Computed values

In the lab, unstrained Sb2Se2Te (R3m) shows a = 4.112, c = 29.495 Å (diffraction). rev-vdW-DF2 predicts that Sb$_2$Se$_2$Te (R3m) (ε_[0001] = -0.5%, uniaxial) has a lattice constant a of 4.155 Å, a lattice constant c of 28.96 Å, a density of 6.087 g/cm³, a mean distance to the nearest neighbour of 2.932 Å, a shortest distance from Sb to its first shell of neighbours of 2.846 Å and a longest distance from Sb to its first shell of neighbours of 3.042 Å.

Measurements on NbSe2 (1T, P-3m1) at ambient pressure find a = 3.53, c = 6.29 Å. Measurements on NbSe2 (4H) at ambient pressure find a density of 6.46 g/cm³. rVV10 gives 1T-niobium(IV) selenide (2 GPa) a lattice constant a of 3.492 Å, a lattice constant c of 6.176 Å, a density of 6.386 g/cm³, a mean distance to the nearest neighbour of 2.630 Å, a shortest distance from Nb to its first shell of neighbours of 2.630 Å and a longest distance from Nb to its first shell of neighbours of 2.630 Å.

DFT (r2SCAN) gives GaAl$_2$As$_3$ (I$\bar{4}$m2) (ε_[001] = +1%, uniaxial) a lattice constant a of 4.002 Å, a lattice constant c of 17.18 Å, a density of 4.207 g/cm³, a mean distance to the nearest neighbour of 2.459 Å, a shortest distance from Ga to its first shell of neighbours of 2.462 Å and a longest distance from Ga to its first shell of neighbours of 2.462 Å.

DFT (r2SCAN) predicts that Ag$_2$CdGeTe$_2$Se$_2$ (C2) (ε$_{biax}$ = +0.75% in the (100) plane) has a lattice constant a of 13.67 Å, a lattice constant b of 6.180 Å, a lattice constant c of 6.152 Å, a density of 5.767 g/cm³, a mean distance to the nearest neighbour of 2.552 Å and a shortest distance from Ag to its first shell of neighbours of 2.630 Å.

r2SCAN+D3(BJ) gives NbPtS$_3$Se (Pm) a lattice constant a of 5.658 Å, a lattice constant b of 3.476 Å, a lattice constant c of 5.918 Å, a density of 6.607 g/cm³, a mean distance to the nearest neighbour of 2.419 Å and a mean distance from Nb to its 8 nearest neighbours of 2.644 Å.

r2SCAN+D3(BJ) predicts that BiRhBr$_6$ (C2) has a lattice constant a of 6.813 Å, a lattice constant b of 11.82 Å, a lattice constant c of 6.576 Å, a density of 5.278 g/cm³, a mean distance to the nearest neighbour of 2.548 Å and a β of the conventional cell of 109.9 °.

hybrid DFT (HSE06) predicts that ScAlN2 (P4mm) has a lattice constant a of 3.060 Å, a lattice constant c of 12.71 Å, a density of 4.185 g/cm³ and a mean distance to the nearest neighbour of 2.045 Å.

r2SCAN+rVV10 gives ZrHf$_2$SSe$_5$ (P3m1) (ε_[11$\bar{2}$0] = -0.5%, uniaxial) a lattice constant a of 3.744 Å, a lattice constant c of 18.45 Å, a density of 6.507 g/cm³, a mean distance to the nearest neighbour of 2.645 Å, a shortest distance from Se to its first shell of neighbours of 2.664 Å and a longest distance from Se to its first shell of neighbours of 2.700 Å.